First-principles data

At the vdW-DF-cx level, HfSnC2O8 (space group No. 119) (pressurized to 1.5 GPa) shows a calculated Eg (direct) of 2.741 eV.
Experimentally, unstrained Cu2MnSnS4 (I-42m) has a saturation moment per atom of 0.5875 μB (in a saturating field, 1.4 K, vibrating-sample magnetometry). At the DFT (LDA) level, stannite-type copper manganese tin sulfide (ε_[100] = +1.5%, uniaxial) shows a magnetization M of 0.60 μ_B/atom.
At the DFT-PBEsol level, Pd2GeIn (space group No. 21) (pressurized to 2.5 GPa) shows a calculated energy band gap of 0.00 eV.
According to PBE+U, EuCoZn4 (space group No. 51) has a lattice constant a of 7.746 Å, a cell parameter along the b axis of 3.970 Å and a lattice parameter c of 7.112 Å.
As measured, unstrained CdCO3 (R-3c) has a volume of 11.39 Å³/atom (diffraction). According to PBEsol+D3(BJ)-ATM, otavite (cadmium carbonate) (space group No. 167) (-3.6% (10-10) biaxial strain) has a mean atomic volume of 10.9 Å^3/atom.
At the r2SCAN+rVV10 level, GaBAsSb (space group No. 160) shows a D(E) averaged from about 0.2 eV below to about 0.2 eV above EF of 0.357 states/eV per atom.
According to PET-MAD-S 1.6 (machine-learned potential), Nb2S5 (space group No. 55) (remark: without LO-TO splitting) has an ω_max(Γ) of 497 cm⁻¹.
At the DFT-r2SCAN level, ScCoH2 (space group No. 47) (remark: doubtful: it includes the strain energy of another functional's geometry) shows a ΔEf of -0.19 eV/atom.
According to DFT-PBE, Pt6ZnAl (space group No. 123) (fixed Pt6ZnSn cell) has a mean distance to the closest neighbouring atom of 2.807 Å and a mean bond length between the Al site and its 12 nearest neighbours of 2.815 Å.
At the DFT (LDA) level, β-tin silicon (space group No. 141) shows a D(E) averaged from about 0.2 eV below to about 0.2 eV above EF of 0.351 states/eV per atom and an average electron speed at the Fermi level of 12.81 10⁵ m/s.
According to Tersoff (force field), 2H-Si0.5Ge0.5 has a total energy with respect to the R-3m structure of -2.52 meV per atom.
As measured, unstrained Fe0.5Ni0.5 (alloy, Fm-3m) has an ordered moment of 2.54 μB (single crystal, for Fe, 300 K, disordered, neutron scattering). According to LDA (VWN), L10 NiFe (space group No. 123) (ε_[100] = +1.5%, uniaxial) has a D(E) averaged from about 0.2 eV below to about 0.2 eV above EF of 0.704 states/eV per atom, an average electron speed at the Fermi level of 4.197 10⁵ m/s, a spin polarisation of the electronic states near the Fermi level of -25.75 % and a max. atomic spin moment ms of 2.490 μB.
In the lab, FeGaO3 (Pc2_1n, Pna21) shows an ordered moment of 3.9 μB (for Fe, Fe1 site). According to AM05, FeGaO3 (space group R32) has a max. atomic spin moment ms of 3.693 μB.
In experiments on AgTcO4 (I41/a), the volume is 13.84 Å³/atom (100 K, diffraction). At the PET-OMAD-S (machine-learned potential) level, scheelite-type silver pertechnetate (space group No. 88) shows a mean atomic volume of 13.1 Å^3/atom.
According to MACE-MPA-0 (machine-learned potential), Ca4SbAs (space group I4mm) has a frequency of the lowest Γ-point optical mode (negative values denote imaginary frequencies) of 73.86 cm⁻¹.
According to EAM (force field), FePtNi6 (space group No. 123) has a bulk modulus of 186 GPa.
At the GFN1-xTB (tight binding) level, ordered Ge0.1Si0.9 (space group No. 160) shows a bulk modulus of 83 GPa.
At the PW91 level, Ga3As2Sb (space group No. 119) shows a mean atomic volume of 25.8 Å^3/atom.
At the DFT-PBEsol level, CuGaOS (space group No. 156) shows a mean atomic volume of 14.8 Å^3/atom.
In experiments on unstrained NaF (rock-salt, Fm-3m), the zone-centre TO phonon is 245 cm⁻¹ (far-IR reflectance). According to PBE+D3, sodium fluoride (space group No. 225) (fixed AgF cell) (remark: without LO-TO splitting) has an ω_max(Γ) of 111 cm⁻¹.
According to DFT-PBEsol, Sc4InGaN6 (space group No. 8) has a ρ of 5.558 g/cm3, a mean distance to the closest neighbouring atom of 2.195 Å, a lattice constant a of 10.39 Å, a cell parameter along the b axis of 3.173 Å, a lattice parameter c of 8.973 Å and a β (conventional cell) of 115.1 °.
According to DFT-PBEsol, AlVC2 (space group No. 156) (-2% (0001) biaxial strain) has a D(E) averaged from about 0.2 eV below to about 0.2 eV above EF of 0.251 states/eV per atom and an average in-plane stress (tensile positive) of -10.23 GPa.
Experimentally, Mg3Sb2 (P-3m1) has a longitudinal speed of sound of 3.79 km/s, a transverse speed of sound of 1.984 km/s (polycrystal, resonant ultrasound spectroscopy) and a Debye temperature of 241 K (single crystal, calorimetric, T^3 term of low-temperature heat capacity). At the DFT-PBEsol level, magnesium antimonide (space group No. 164) shows a stiffness matrix element C33 of 81.81 GPa, a stiffness matrix element C44 of 17.16 GPa, a νH of 0.314, a vL (polycrystal) of 4.180 km s⁻¹, a speed of sound (shear waves, polycrystal) of 2.175 km s⁻¹ and a Debye temperature from elastic wave velocities of 245.2 K.
At the DFT (LDA) level, matlockite (PbFCl) (-0.75% (001) biaxial strain) shows an elastic strain energy of 0.576 meV per atom and an average in-plane stress (tensile positive) of -0.650 GPa.
At the DFT-PBE level, MgInAlO4 (space group R3m) shows an electron effective mass m* of 0.31 m0.
According to SevenNet-0 (machine-learned potential), PtPdSi2 (space group No. 31) (-1% (001) biaxial strain) has an elastic strain energy of 1.181 meV per atom and an average in-plane stress (tensile positive) of -1.242 GPa.
According to DFT-PBE, ordered GeS0.5Te0.5 (space group No. 8) (remark: doubtful) has a direction-averaged hole mass mh (harmonic mean) of 0.318 m0.
According to PBE+D3, Ba3Mg2HgB3O9F3 (space group No. 146) (remark: doubtful: the cell isn't fully relaxed) has a direction-averaged hole mass mh (harmonic mean) of 2.863 m0.
When MoO3 (orthorhombic alpha-MoO3, Pnma) is measured, the smallest direct gap is 3.2 eV (nanostructure, diffuse reflectance spectroscopy). At the rev-vdW-DF2 level, molybdenum trioxide-II shows a calculated Eg (direct) of 2.632 eV.
According to DFT-PBEsol, niobium phosphide (space group No. 187) (pressurized to 2.5 GPa) has a mean atomic volume of 15.4 Å^3/atom.
Experiment gives unstrained SiC (6H, P63mc) a band gap of 3.03 eV. According to PBE0@PBE, SiC (space group P3m1) (-1.5% biaxial strain in the (0001) plane) has a calculated energy band gap of 3.23 eV.
At the SevenNet-0+D3(BJ) (machine-learned potential) level, Hf5SiN8 (space group No. 216) shows a frequency of the lowest Γ-point optical mode (negative values denote imaginary frequencies) of 68.32 cm⁻¹.